First-principles data

Formula & Symmetry & Case & Method & Remark & Result & measured \\
\hline
MgZnS₂ & R3m & under biaxial strain of -3% in the (0001) plane & PBEsol+D3(BJ) & - & E_strain 14.57 meV per atom; average in-plane normal stress (+ tensile, − compressive) -3.986 GPa & - \\
AuLaO₂ & P2₁/m & - & MACE-MPA-0 (machine-learned potential) & - & average volume per atom 19.6 Å³/atom & - \\
SnZrSiGeO₇ & P1 & - & HSE03 & - & lowest optical-branch frequency at the BZ center (negative for an imaginary mode) 62.13 cm⁻¹ & - \\
La₄Pd₃O₈ & I4/mmm & under biaxial strain of +0.8% in the (001) plane & TM & - & D(E) averaged from about 0.4 eV below to about 0.4 eV above E_F 0.156 states/eV per atom & - \\
InGaSe3 & Cc & - & r2SCAN & - & computed band gap E_g 1.32 eV & - \\
Cu₅AgSi & P4/mmm & - & r2SCAN+SOC & - & enthalpy of formation 0.09 eV atom⁻¹ & - \\
SnPbGe₄S₂Te₄ & Cm & under biaxial strain of -1.5% in the (001) plane & r2SCAN & - & average volume per atom 27.4 Å³/atom & - \\
CdHgZn₂S₄ & P3m1 & - & r2SCAN & - & hole effective mass m_h* harmonically averaged over directions 0.402 m0 & - \\
CaZnVO4 & Imma & - & LDA & - & D(E) averaged from about 0.4 eV below to about 0.4 eV above E_F 0.300 states/eV per atom; spin polarization near E_F 81.20 %; maximum site-projected spin moment 0.991 μ_B & - \\
PtNiAgAl₃ & P4mm & - & SCAN & doubtful: it includes the strain energy of another functional's geometry & enthalpy of formation -0.70 eV atom⁻¹ & - \\
Ga7As6Sb & R3m & - & r2SCAN+D3(BJ)-ATM & doubtful: the gap is so narrow that the bands may be crossed or inverted & computed direct gap E_g,dir 0.067 eV & - \\
thortveitite-type scandium disilicate & - & under biaxial strain of +1.2% in the (001) plane & r2SCAN & - & unit-cell edge length a 6.592 Å; unit-cell edge length b 8.601 Å; c-axis length 4.640 Å; ρ 3.346 g/cm3; mean nearest-neighbour (NN) spacing 1.713 Å; minimum first-shell distance around O 1.615 Å & Sc2Si2O7 (C2/m): a = 6.503, b = 8.498, c = 4.682 Å (structure refinement, on the paper's own axes); unstrained Sc2Si2O7 (thortveitite, C2/m): density 3.3 g/cm³ \\